Simulation summary

Task: estimate the HSEsol result for RbIBr2 (R-3m) (remark: without LO-TO splitting).
Answer: maximum zone-center phonon frequency (no LO-TO splitting) 173 cm-1

Q: What does r²SCAN give for Al2NbRh (P4/mmm)?
A: The ρ0λ along c is 17.78 10⁻¹⁶ Ω m².

Q: What does vdW-DF2 give for Se2Zr (R3m) (remark: without LO-TO splitting)?
A: The maximum zone-center phonon frequency (no LO-TO splitting) is 219 cm-1.

Task: estimate the MACE-MPA-0 (machine-learned potential) result for InIrZnZr (F-43m).
Answer: lowest q = 0 optical phonon frequency ν_opt (minus sign if imaginary) 86.70 cm-1

Q: What does PET-MAD-S 1.6 (machine-learned potential) give for Rb2CdF4 (I4/mmm) (remark: without LO-TO splitting)?
A: The maximum zone-center phonon frequency (no LO-TO splitting) is 437 cm-1.

Task: estimate the r2SCAN+D3(BJ) result for S2Sn (Fd-3m) (+5.4% shear strain between [001] and [110]) (remark: without LO-TO splitting).
Answer: maximum zone-center phonon frequency (no LO-TO splitting) 334 cm-1
Experimentally, unstrained S2Sn (P-3m1) has a highest zone-centre phonon of 339 cm⁻¹ (single crystal, room-temperature far-infrared reflectivity).

Q: What does HSE give for Nb3V2Cr (Cmmm) (+1.2% biaxial strain in the (001) plane) (remark: without LO-TO splitting)?
A: The maximum zone-center phonon frequency (no LO-TO splitting) is 281 cm-1.

Q: What does optB88-vdW give for Ba2HFCl2 (P-4m2)?
A: The lowest q = 0 optical phonon frequency ν_opt (minus sign if imaginary) is 80.77 cm-1.

Q: What does GGA-PBEsol give for Ga3InP2Sb2 (P3m1) (+3% biaxial strain in the (0001) plane, other dimensions held) (remark: without LO-TO splitting)?
A: The maximum zone-center phonon frequency (no LO-TO splitting) is 324 cm-1.

Q: What does MACE-MPA-0 (machine-learned potential) give for MoTaC2 (P3m1)?
A: The lowest q = 0 optical phonon frequency ν_opt (minus sign if imaginary) is 78.36 cm-1.

Task: estimate the r2SCANh result for AlReSn (I4mm).
Answer: cell volume per atom 16.2 A^3/atom

Task: estimate the SevenNet-0 (machine-learned potential) result for InNdNi4 (F-43m).
Answer: lowest q = 0 optical phonon frequency ν_opt (minus sign if imaginary) 93.96 cm-1